First-principles data

crystal	symmetry	functional	atomic volume [Å³/atom]	expt.
ScAlO3 perovskite	Pnma	DFT-PBE	9.5	volume = 9.30 Å³/atom (283 K, diffraction)
Heusler SnHfNi2	-	DFT-PBE	15.5	volume = 15.19 Å³/atom (diffraction)
SrNa2GeS4	R3c, #161	DFT (LDA)	21.8	volume = 23.15 Å³/atom (296 K, diffraction)
triclinic RuP4	-	B3LYP	16.2	volume = 15.44 Å³/atom (diffraction)
FeB-type PtY	Pnma, #62	r²SCAN+D3	21.7	-
Al4W	Cm, #8	B3LYP	16.4	-
Cu2Sb-type Mn2Sb	-	r²SCAN+rVV10	18.3	volume = 18.17 Å³/atom (diffraction)
WMnO4	P2/c, #13	DFT (r2SCAN)	11.4	volume = 11.58 Å³/atom (diffraction)
B2 AlCo	-	PBE0	11.9	-
Mn2BiO5	Pbam, #55	optB88-vdW	11.6	volume = 11.59 Å³/atom (diffraction)
orthorhombic IrSi	-	DFT (r2SCAN)	14.1	volume = 13.99 Å³/atom (diffraction)
AuI	P4_2/ncm, #138	PBE+D3	31.4	volume = 32.48 Å³/atom (diffraction)